Computed values

crystal  symmetry  case  theory  remark  result  experimental value
spinel Ge3N4  -  -  r²SCAN+D3(BJ)  -  volume per atom 9.8 Å³ per atom  -
Pb2BiNbO6  C2/m, No. 12  -  GGA-PBEsol  -  B0 124 GPa  -
Cu2GeS3  Imm2  +1.2% uniaxial strain along [001]  r2SCAN meta-GGA  without LO-TO splitting  highest phonon wavenumber at q = 0 (without LO–TO splitting) 397 cm^-1  -
Sr2ScBiO6  R-3, No. 148  -  LC-ωPBE  -  calculated minimum direct band gap 9.803 eV  -
RbTlIn2Cl4  P2/m, No. 10  -  TASK  -  calculated band gap 3.92 eV  -
CoNi2Fe3  C2/m, No. 12  -  DFT-LDA  -  DOS within ~0.4 eV of EF 1.377 states/eV per atom; near-EF spin polarization 6.15 %; largest atomic spin magnetic moment 2.292 Bohr magnetons  -
Hf2Au3  P4/nmm, No. 129  in the Ti2Au3 lattice  MACE-MPA-0 (machine-learned potential)  without LO-TO splitting  highest phonon wavenumber at q = 0 (without LO–TO splitting) 178 cm^-1  -
PdNi2Al  P4/mmm, No. 123  -  LDA (VWN)  -  DOS within ~0.2 eV of EF 1.014 states/eV per atom; Fermi velocity averaged over the Fermi surface 2.425 10⁵ m/s; near-EF spin polarization -27.04 %; largest atomic spin magnetic moment 0.248 Bohr magnetons  -
ordered Ga0.75Al0.25N  I-42m, No. 121  -3% uniaxial deformation along [001]  AM05  -  calculated minimum direct band gap 2.424 eV  Ga0.75Al0.25N (alloy, P63mc): band gap = 3.95 eV (film, 106 nm, 300 K, spectroscopic ellipsometry)
half-Heusler TiPtGe  -  under biaxial strain of -1.5% in the (110) plane  HSE06 hybrid DFT  -  calculated minimum direct band gap 2.500 eV  -
Ti3S3Se2Te  R3, No. 146  external pressure of 1 GPa  r²SCAN+D3(BJ)  -  lowest zone-center optical phonon frequency (negative if imaginary) 105.2 cm^-1  -
L12 VPd3  -  +0.75% uniaxial deformation along [111]  r2SCAN meta-GGA  not the ground state  lattice parameter a 3.882 Å; mass density 10.51 g/cm3; mean NN distance 2.737 Å; shortest Pd nearest-neighbour distance 2.737 Å; distance from Pd to its farthest first-shell neighbor 2.754 Å; mean transverse strain ε_trans -0.167 %  -
Zr3VP4  P3m1  -  PET-OMat-S (machine-learned potential)  -  E_f -1.20 eV atom⁻¹  -
Na2SnBr4  Cmmm, No. 65  -  GGA-PBEsol  doubtful  hole effective mass mh* harmonically averaged over directions 1.330 m0  -
FrTl2NbS4  I-42m, No. 121  under uniaxial strain of +1.6% in the [110] direction, other dimensions fixed  TASK  -  calculated band gap 3.42 eV  -
CoPt2Ni2  I4mm, No. 107  -  SevenNet-l3i5 (machine-learned potential)  -  C44 114.3 GPa; isotropic Poisson ratio (VRH) 0.348; isotropic aggregate VP 4.636 km s⁻¹; polycrystalline transverse sound velocity 2.238 km s⁻¹; Debye temperature ΘD from the average sound velocity 319.7 K  -